Crystal; Space group; Case; Theory; Result; experiment
Ag2ZnGeTe4; I-4; Cr replacing Ge (Cr_Ge); the study of a defect (r²SCAN+rVV10, against HSE06's band edges); ΔHf of the defect at EF = E_VBM + Eg/2 in its most favorable growth limit 1.42 eV; -
pyrite-type CdSe2; -; (201)-oriented surface; r²SCAN+rVV10; γ_surf 0.6 J m-2; -
Na4WO5; P-1; -; r2SCAN; formation energy -2.2 eV atom⁻¹; -
Y3GaS6; Cmc2_1; -; r2SCAN; formation energy -2.0 eV atom⁻¹; -
PdInSb; P42/mmc; -; r²SCAN+rVV10; "elongation of the Wulff shape 1.11; Wulff shape flatness 1; area fraction of the dominant facet family in the Wulff shape 37 %; surface energy weighted by Wulff facet area fractions 0.815 J m-2; formation energy at a particle size of 5 nm -0.248 eV atom⁻¹; Wulff shape sphericity Ψ 0.96"; -
TiVTc2; Fm-3m; (211)-oriented surface; r2SCAN; work function φ 4.0 eV; -
Zn2SiO4; R-3; Cr on Si's site; the study of a defect (r²SCAN, against HSE06's band edges); ΔHf of the defect at EF = E_VBM + Eg/2 in its most favorable growth limit 0.97 eV; -
V36CrRh17C18; P-6m2; -; r2SCAN; cell volume per atom 11 Å³/atom; -
HfNiSi; Pnma; (210)-oriented surface; the study of adsorption in HSE06 (starting from r²SCAN's structures); E_ads(S) from HSE06 -2.19 eV; -
clinopyroxene CaZnGe2O6; C2/c; -; r²SCAN, at 300 K with vibrations; mean atomic volume at room temperature (r²SCAN, lattice vibrations included) 12.10 Å³/atom; volume = 12.01 Å³/atom (298 K, diffraction)
LiZnCl3; Cmc21; -; r2SCAN; "density 2.64 g/cm3; energy above the lowest-energy combination of other phases 3 meV/atom; energy of cohesion 3.04 eV atom⁻¹"; -
U2O2Se; P-3m1; -; r2SCAN; "max. atomic moment 2.13 μ_B; saturation magnetic polarisation Js 0.00 T; absolute value of the spin polarization at EF 0.00 %; lowest energy among non-FM spin configurations, referenced to FM -215 meV per magnetic atom"; -
Cu6ZnGe; P-6m2; (10-10)-oriented surface; r2SCAN; γ_surf 1.2 J m-2; -
CoIn24As7Te24; P1; -; r²SCAN+rVV10; "modulus of rigidity (G) 15 GPa; Young's modulus 40 GPa"; -
Zr2NbGe2; P4/mbm; -; r²SCAN+rVV10; "modulus of rigidity (G) 100 GPa; Young's modulus 246 GPa"; -
BaCu2O2; I4_1/amd; -; HSE06; "theoretical minimum direct band gap 2.61 eV; theoretical Eg (with SOC) 2.57 eV"; -